Computed values

Mn₄FeGa (C2/m, no. 12)
functional: r2SCAN+rVV10
volume per atom: 13.1 Å³ per atom

CeN (Fm3̄m, no. 225)
functional: r2SCAN meta-GGA
volume per atom: 16.4 Å³ per atom
measured: volume 15.73 Å³/atom (diffraction)